Computed values

Formula  Symmetry  Case  Functional  Result  experiment
orthorhombic cadmium sulfate (CdSO₄)  Cmcm  -  r2SCAN meta-GGA  net spin moment 0.00 μB/atom  -
monazite lanthanum phosphate  -  -  r2SCAN meta-GGA  electronic contribution to the dielectric constant from r2SCAN 3.33  -
ZnIn2SnP4  I-42m  Mn on In's site  r2SCAN, against HSE06's band edges  donor CTL below the CB minimum 1.40 eV; E_A − E_V 0.42 eV; energy separation between the deepest defect level and the nearest band edge 0.42 eV; photon energy ħω_max at the maximum of the defect emission band 0.91 eV; classical capture barrier height in the configuration coordinate diagram 1.59 eV  -
cubic BaSrHf₂O₆  Fm-3m  -  r2SCAN meta-GGA  ρ 7.88 g/cc; decomposition energy (negative if stable) 23 meV atom⁻¹; cohesive energy of the solid 6.99 eV per atom  -
monoclinic Gd₃Bi₂O₈  Cm  -  r2SCAN+rVV10  formation energy -2.66 eV per atom  -
trigonal Cd₅Se₄S  P3m1  -  HSE06 hybrid DFT  theoretical minimum direct band gap 1.57 eV; theoretical band gap including spin-orbit coupling 1.44 eV  -
monoclinic YAs₁₅O₂₄  Pm  -  r2SCAN meta-GGA  ρ 3.80 g/cc; decomposition energy (negative if stable) 80 meV atom⁻¹; cohesive energy of the solid 4.25 eV per atom  -
In2SbAs  P-4m2  -  r2SCAN+rVV10  net spin moment 0.00 μB/atom  -
cubic ZrGe₇F₃₂  I-43m  -  optB86b-vdW  theoretical band-gap energy 5.28 eV  -
orthorhombic gadolinium oxycarbonate (Gd₂O₂(CO₃))  Cmcm  -  PBEsol ΔSCF, scaled to measurement  estimated E_abs (Ce³⁺, lowest 4f→5d) 3.28 eV  -
LiRh2Zn3  Cmmm  -  r2SCAN+rVV10  bulk modulus B 136 GPa  -
tetragonal Ge₃Si  P-4m2  -  the study of doping limits (r2SCAN, against HSE06's band edges)  n-type doping limit below the conduction band minimum -0.54 eV; p-type dopability limit above the valence band edge -1.62 eV; lower of the n-type and p-type doping limits -1.62 eV  -
monoclinic Ag₂CdSnSe₃S  Pc  -  HSE06 hybrid DFT  theoretical band-gap energy 1.20 eV  -
rhombohedral CaTaN₂  R-3m  compare: mixture  RPBE  volume V from the Hammer–Hansen–Nørskov functional (RPBE) 12.42 Å³/atom; ΔE_f (RPBE) -1.028 eV per atom  formation enthalpy = -643.7 kJ/mol, or -1.668 eV/atom (powder, high-temperature oxide melt drop solution calorimetry)
ScCo4Zn8  I4/mmm  -  r2SCAN meta-GGA  net spin moment 0.44 μB/atom  -
Rb2Te2  Pbam  -  HSE06 hybrid DFT  theoretical band-gap energy 1.64 eV  -
wurtzite magnesium telluride  P6₃mc  -  r2SCAN+rVV10  bulk modulus B 38 GPa  -
orthorhombic YCuIn₂  Cmcm  -  r2SCAN+rVV10  net spin moment 0.00 μB/atom  -
Mn3Co4Ga  Imm2  -  r2SCAN meta-GGA  formation energy -0.12 eV per atom  -
orthorhombic SnGeO₄  Cmmm  -  HSE06 hybrid DFT  theoretical minimum direct band gap 2.97 eV  -
(110) full-Heusler Ni₂ZrGa surface  -  -  r2SCAN meta-GGA  ΔE_ads of undissociated NH₃ at the r²SCAN level -1.25 eV  -
triclinic SrLu₇W₈O₃₂  P1  -  r2SCAN+U  bulk modulus B 162 GPa  -
ScZr3N  Pm-3m  dilute Cu solute  r2SCAN meta-GGA  solution energy of Cu relative to its pure element 0.04 eV; enthalpy of solution of Cu at saturation 0.57 eV; lattice volume change per dissolved copper atom -9.0 Å3; change in heat of solution ΔH_sol on going from the elemental reference to saturation 0.53 eV  -
triclinic Hg₃Cd₈HfSe₁₂  P1  -  r2SCAN+rVV10  cell volume per atom 28.6 Å³/atom  -